DFT results

Compound & Space group & Theory & Remark & Result & measured \\
\hline
Ac$_{4}$FeAl$_{3}$O$_{12}$ & Im-3m & r²SCAN+U & - & largest atomic moment 3.99 μB; magnetisation 0.00 T; lead of parallel spins over the best other order -1 meV per magnetic atom & - \\
CuCrO$_{4}$ & P-1 & r²SCAN+U+rVV10 & the magnetic order is undecided & largest atomic moment 0.70 μB; magnetisation 0.14 T; lead of parallel spins over the best other order 0.0 meV per magnetic atom & - \\
K2NiF4-type Sr$_{2}$RuO$_{4}$ & - & r2SCAN meta-GGA & the magnetic order is undecided & largest atomic moment 1.09 μB; magnetisation 0.24 T; size of the spin polarisation at Fermi level 99 %; lead of parallel spins over the best other order 2 meV per magnetic atom & - \\
MgTcSi$_{62}$ & R3m & r2SCAN meta-GGA & - & largest atomic moment 2.16 μB; magnetisation 0.00 T; lead of parallel spins over the best other order -3 meV per magnetic atom & - \\
SrScSb & P4/nmm & r²SCAN+rVV10 & - & largest atomic moment 0.80 μB; magnetisation 0.22 T; size of the spin polarisation at Fermi level 23 %; lead of parallel spins over the best other order 8 meV per magnetic atom & - \\
Mn2NiSi & F-43m & r2SCAN meta-GGA & - & largest atomic moment 3.44 μB; magnetisation 0.18 T; size of the spin polarisation at Fermi level 14 %; lead of parallel spins over the best other order -55 meV per magnetic atom & - \\
Gd3TaO4N2 & Cmc21 & HSE06 hybrid DFT & the magnetic order is undecided & largest atomic moment 6.87 μB; magnetisation 0.00 T; lead of parallel spins over the best other order -2 meV per magnetic atom & - \\
RuO$_{2}$ & Pnma & r²SCAN+rVV10 & - & largest atomic moment 0.72 μB; magnetisation 0.00 T; size of the spin polarisation at Fermi level 0.00 %; lead of parallel spins over the best other order -43 meV per magnetic atom & - \\
AlCr$_{2}$VO$_{6}$ & R3 & r2SCAN meta-GGA & - & largest atomic moment 2.38 μB; magnetisation 0.00 T; lead of parallel spins over the best other order -39 meV per magnetic atom & - \\
Fe4NiSi3 & P-31m & r2SCAN meta-GGA & the magnetic order is undecided & largest atomic moment 2.33 μB; magnetisation 0.00 T; size of the spin polarisation at Fermi level 0.00 %; lead of parallel spins over the best other order -3 meV per magnetic atom & - \\
La$_{5}$Bi$_{3}$ & P6$_{3}$/mcm & r²SCAN+rVV10 & the magnetic order is undecided & largest atomic moment 0.30 μB; magnetisation 0.07 T; size of the spin polarisation at Fermi level 17 %; lead of parallel spins over the best other order 1 meV per magnetic atom & - \\
orthorhombic MnAl$_{6}$ & - & r2SCAN meta-GGA & - & largest atomic moment 1.63 μB; magnetisation 0.00 T; size of the spin polarisation at Fermi level 0.00 % & - \\
CuMn$_{2}$O$_{4}$ & P4$_{1}$22 & r²SCAN+U & - & largest atomic moment 3.43 μB; size of the spin polarisation at Fermi level 100 %; lead of parallel spins over the best other order 26 meV per magnetic atom & - \\
Sc$_{2}$Fe$_{2}$RuAl & C2/m & r2SCAN meta-GGA & the magnetic order is undecided & largest atomic moment 2.56 μB; magnetisation 0.00 T; size of the spin polarisation at Fermi level 0.00 %; lead of parallel spins over the best other order -3 meV per magnetic atom & - \\
NiPd2 & I4/mmm & r2SCAN meta-GGA & - & largest atomic moment 1.08 μB; magnetisation 0.46 T; size of the spin polarisation at Fermi level 73 %; lead of parallel spins over the best other order 27 meV per magnetic atom & - \\
K6Ir2O9 & Cm & r2SCAN meta-GGA & - & largest atomic moment 0.65 μB; magnetisation 0.00 T; lead of parallel spins over the best other order -7 meV per magnetic atom & - \\
HfZr$_{3}$Mn$_{4}$Si$_{4}$ & Pm & r2SCAN meta-GGA & - & largest atomic moment 3.21 μB; magnetisation 0.00 T; size of the spin polarisation at Fermi level 3 %; lead of parallel spins over the best other order -69 meV per magnetic atom & - \\
V$_{2}$Mo$_{3}$O$_{12}$ & P1 & r²SCAN+U & - & largest atomic moment 0.96 μB; magnetisation 0.00 T; lead of parallel spins over the best other order -9.2 meV per magnetic atom & - \\
Ti$_{5}$V$_{3}$B$_{8}$C$_{4}$ & R-3m & r2SCAN meta-GGA & the magnetic order is undecided & largest atomic moment 0.34 μB; magnetisation 0.03 T; size of the spin polarisation at Fermi level 40 %; lead of parallel spins over the best other order 1 meV per magnetic atom & - \\
Cu$_{11}$O$_{12}$ & C2/m & r²SCAN+U+rVV10 & the magnetic order is undecided & largest atomic moment 0.64 μB; magnetisation 0.00 T; size of the spin polarisation at Fermi level 0.00 %; lead of parallel spins over the best other order -27 meV per magnetic atom & - \\
LiGdMg$_{10}$Se$_{12}$ & P3m1 & r2SCAN meta-GGA & the magnetic order is undecided & largest atomic moment 3.00 μB; magnetisation 0.07 T & - \\
Ba$_{10}$Ca$_{4}$MnMo$_{5}$O$_{30}$ & I4/m & r²SCAN+U & - & largest atomic moment 4.25 μB; magnetisation 0.00 T; lead of parallel spins over the best other order -2 meV per magnetic atom & - \\
AlTa$_{4}$S$_{8}$ & R3m & r2SCAN meta-GGA & the magnetic order is undecided & largest atomic moment 0.19 μB; magnetisation 0.05 T; lead of parallel spins over the best other order -1 meV per magnetic atom & - \\
CuUO$_{2}$Cl$_{4}$ & P-1 & r2SCAN meta-GGA & the magnetic order is undecided & largest atomic moment 0.63 μB; magnetisation 0.06 T; lead of parallel spins over the best other order 0.0 meV per magnetic atom & - \\
Ti$_{4}$Au$_{2}$AlN$_{2}$ & P6$_{3}$/mmc & r2SCAN meta-GGA & the magnetic order is undecided & largest atomic moment 0.11 μB; magnetisation 0.05 T; size of the spin polarisation at Fermi level 1 %; lead of parallel spins over the best other order 2 meV per magnetic atom & - \\
Cu(NO3)2 & Cmc21 & r²SCAN+U+rVV10 & - & largest atomic moment 0.71 μB; magnetisation 0.00 T; lead of parallel spins over the best other order -13.4 meV per magnetic atom & - \\
Ac$_{4}$Co$_{3}$MoO$_{12}$ & P2$_{1}$/c & r²SCAN+U & - & largest atomic moment 2.57 μB; magnetisation 0.00 T; lead of parallel spins over the best other order -53 meV per magnetic atom & - \\
HfTi2Ga & Cmcm & r2SCAN meta-GGA & - & largest atomic moment 0.44 μB; magnetisation 0.00 T; size of the spin polarisation at Fermi level 0.00 %; lead of parallel spins over the best other order -6 meV per magnetic atom & - \\
Mn$_{3}$In$_{3}$TiSbO$_{12}$ & P1 & r²SCAN+U & the magnetic order is undecided & largest atomic moment 4.15 μB; magnetisation 0.00 T; lead of parallel spins over the best other order -12 meV per magnetic atom & - \\
Ba2Cr2Ti4O13 & C2/m & HSE06 hybrid DFT & - & largest atomic moment 2.39 μB; magnetisation 0.00 T; lead of parallel spins over the best other order -7 meV per magnetic atom & - \\
ScV$_{2}$N & P4/nmm & r2SCAN meta-GGA & - & largest atomic moment 1.22 μB; magnetisation 0.00 T; size of the spin polarisation at Fermi level 0.00 % & - \\
FeO & Immm & r²SCAN+U & the magnetic order is undecided & largest atomic moment 3.45 μB; magnetisation 0.00 T & FeO (Fm-3m): ordered moment 4.03 μB (for Fe, for the composition Fe₀.₉₉O, at 8 K, by neutron diffraction, on a powder) \\